{"compound": "ceria (CeO2)", "system": "+4.5% [111] uniaxial strain", "method": "PBE", "atomic volume [Å³ per atom]": 13.8, "measured": "unstrained CeO2 (Fm-3m): volume 13.19 Å³/atom (295 K, diffraction)"}
{"compound": "GeSi3O8", "space_group": "Fmm2", "method": "MACE-MPA-0 (machine-learned potential)", "atomic volume [Å³ per atom]": 18.8}
{"compound": "NaSc2FeO6", "space_group": "R-3", "method": "LDA", "atomic volume [Å³ per atom]": 10.9}
{"compound": "ZrNbRu2Si2", "space_group": "Pm", "system": "under biaxial strain of +2% in the (010) plane", "method": "PBEsol", "atomic volume [Å³ per atom]": 15.2}
{"compound": "PtPdGeSi", "space_group": "P21/m", "system": "-0.5% biaxial strain in the (100) plane", "method": "PBEsol", "atomic volume [Å³ per atom]": 15.3}
{"compound": "Al4TeSeS2", "space_group": "P3m1", "method": "PBE+D3", "atomic volume [Å³ per atom]": 24.9}
{"compound": "NaBH8O7", "space_group": "P-1", "system": "under biaxial strain of +1% in the (001) plane", "method": "PBE+D3(BJ)", "atomic volume [Å³ per atom]": 8.4, "measured": "unstrained NaBH8O7 (P-1): volume 8.69 Å³/atom (diffraction)"}
{"compound": "CdZn5S5Se", "space_group": "P3m1", "system": "under biaxial strain of +1% in the (11-20) plane", "method": "MACE-MPA-0 (machine-learned potential)", "atomic volume [Å³ per atom]": 22.0}